YRh₂Bi₂ intermetallic (Pmmn, No. 59), (010)-oriented surface, 9.5 Å film by TM -> vacuum work function 3.6 eV
Hf₃Ir₂CuAl₃ intermetallic (P31m, No. 157), platinum-for-iridium substitution, 1 in 6 by DFT (r2SCAN) -> DOS near E_F (about ±0.4 eV) 0.312 states/eV per atom
copper gallium selenide (CuGaSe₂) (I4̄2m, No. 121) by OFR2 -> mean atomic volume 23 Å3/atom; vs experimental value: CuGaSe2 (I-42d): volume = 21.76 Å³/atom (293 K, diffraction)
lanthanum yttrium sulfide (LaYS₃) (P2₁/m, No. 11), (001)-oriented surface, 15.6 Å film by hybrid DFT (HSE06) -> conduction band minimum below the vacuum level 4.3 eV
Fe₆Co₅Ni intermetallic, (101̄0) surface slab, about 10 Å thick ({211} on the underlying cubic axes), with Ru for the outermost Fe by HSE12s -> calculated band gap 0.0 eV
W2P3 (C2/m), (100) surface, 10.4 Å film by vdW-DF -> DOS near E_F (about ±0.2 eV) 0.441 states/eV per atom
CdI2-type SiS2 (P-3m1), Rh substituting for Si, 1 in 9 by vdW-DF3-opt2 -> ΔE_sub 0.3 eV
Pd₂AuAgSn₄ intermetallic (P3̄m1, No. 164) by SevenNet-l3i5 (machine-learned potential) -> mean atomic volume 22 Å3/atom
AuCu₂Sn₃ intermetallic (R3̄, No. 148), (112̄0)-oriented surface, 3.6 Å film by DFT (r2SCAN) -> vacuum work function 4.4 eV
HfPdSi (Pnma), neutral Pd-on-Si antisite, 24-atom cell, from the pure elements by PET-OMat-S (machine-learned potential) -> E_f 1.3 eV
sodium manganese tin selenide (Na₂MnSnSe₄) (I4̄, No. 82), gallium-for-tin substitution, 1 in 4 by DD-PBE0 -> calculated largest E_g near the Fermi energy 1.256 eV, total magnetization of the cell 1 Bohr magnetons, maximum spin magnetic moment on a single atom 4.278 Bohr magnetons
CaPt₂Ga₂ intermetallic, (100) surface slab, about 8 Å thick (on the ordered crystal's own axes), with Sr for the outermost Ca by hybrid DFT (HSE06) (remark: doubtful) -> DOS near E_F (about ±0.2 eV) 0.374 states/eV per atom
ZrTi₃Au₄ intermetallic (P4mm, No. 99), niobium-for-zirconium substitution, 1 in 4 by SevenNet-l3i5 (machine-learned potential) -> ΔE_sub 0.7 eV
Cd₃Pb₃S₄Se₂ (Cm, No. 8), neutral sulfur-on-selenium antisite defect (next to 3 Cd and 1 Pb), 36-atom cell, from the pure elements by mBEEF (remark: doubtful: it includes the strain energy of another functional's geometry) -> E_f -0.2 eV
indium gallium phosphide (In₃Ga₄P₇) (R3m, No. 160) by DFT-PBEsol -> E_form -0.3 eV atom⁻¹
WNi₃ intermetallic (Pm3̄n, No. 223) by SevenNet-l3i5 (machine-learned potential) -> E_form 0.0 eV atom⁻¹
yttrium indium oxide (Y₄In₂O) (P2₁/m, No. 11), phosphorus-for-oxygen substitution, 1 in 4 by DFT (r2SCAN) -> a-axis length 6.343 Å, lattice parameter b 6.861 Å, unit-cell edge length c 9.314 Å, average nearest-neighbor distance at the 4-coordinate dopant site 2.694 Å, lattice volume change on a per-atom basis 1.241 %
MgHfSn₂ intermetallic (R3̄m, No. 166) by MACE-MPA-0 (machine-learned potential) -> mean atomic volume 23 Å3/atom
Sc4O (Cmce) by hybrid DFT (HSE06) (remark: doubtful: it includes the strain energy of another functional's geometry) -> E_form -1.2 eV atom⁻¹
manganese gallium germanide (MnGaGe) (I4/mmm, No. 139), (001)-oriented surface, 11.5 Å film by DFT (r2SCAN) -> mean distance to the closest neighbouring atom 2.611 Å, film thickness measured between the outermost atomic centers 9.642 Å, shortest nearest-neighbor distance 2.487 Å
SrCu₂Al₃ intermetallic (Cmcm, No. 63), neutral copper self-interstitial, 24-atom cell, from the pure elements by DFT (r2SCAN) -> E_f 1.7 eV
Ti₄NiPt intermetallic (P4/mmm, No. 123) by hybrid DFT (HSE06) -> mean atomic volume 15 Å3/atom
Al₅As₆Ga₃Sb₂ (Cm, No. 8), tellurium-for-antimony substitution (next to 3 Al and 1 Ga), 1 in 6 by MACE-MPA-0 (machine-learned potential) -> ΔE_sub -0.3 eV
Au3Sn4 (C2/m) by hybrid DFT (HSE06) (remark: doubtful: it includes the strain energy of another functional's geometry) -> E_form -0.1 eV atom⁻¹
NiAu₂Sn₄ intermetallic (C2/m, No. 12), (001)-oriented surface, 11.5 Å film by HSE12s -> vacuum work function 4.6 eV
Hf4Ti4C5 (R3m), Mo substituting for Ti (3-fold site), 25% Mo by r²SCAN+SOC -> DOS near E_F (about ±0.4 eV) 0.335 states/eV per atom
Ti2Mo3Si4 (P21/c), (100) surface, 12.3 Å film by r²SCAN+SOC -> vacuum work function 4.7 eV
Fe4GaAl5 (P4/mmm), (110) surface, 8.2 Å film by hybrid DFT (HSE06) -> DOS near E_F (about ±0.2 eV) 0.197 states/eV per atom, spin polarization near E_F 8.84 %, maximum spin magnetic moment on a single atom 2.908 Bohr magnetons
indium zirconium selenide (In₂ZrSe₃) (P2₁/m, No. 11), two-dimensional structure, 2 layers by hybrid DFT (HSE06) -> calculated band gap 0.3 eV
AlBInP₃ (Imm2, No. 44), (010)-oriented surface, 7.4 Å film by SevenNet-l3i5+D3(BJ) (machine-learned potential) -> specific surface energy 1.0 J/m2
La2W2O9 (P-1), Ta substituting for La (site 1 of 2), 1 in 4 by DFT (r2SCAN) -> calculated largest E_g near the Fermi energy 3.315 eV, calculated E_LUMO − E_HOMO 0.234 eV
calcium oxide (CaO₂) (Immm, No. 71) by hybrid DFT (HSE06) -> a-axis length 3.972 Å, lattice parameter b 4.211 Å, unit-cell edge length c 4.578 Å, ρ 3.126 g/cm^3, mean distance to the closest neighbouring atom 1.779 Å, ⟨d_NN⟩ for O 1.466 Å; vs experimental value: CaO2 (I4/mmm): density = 3.23 g/cm³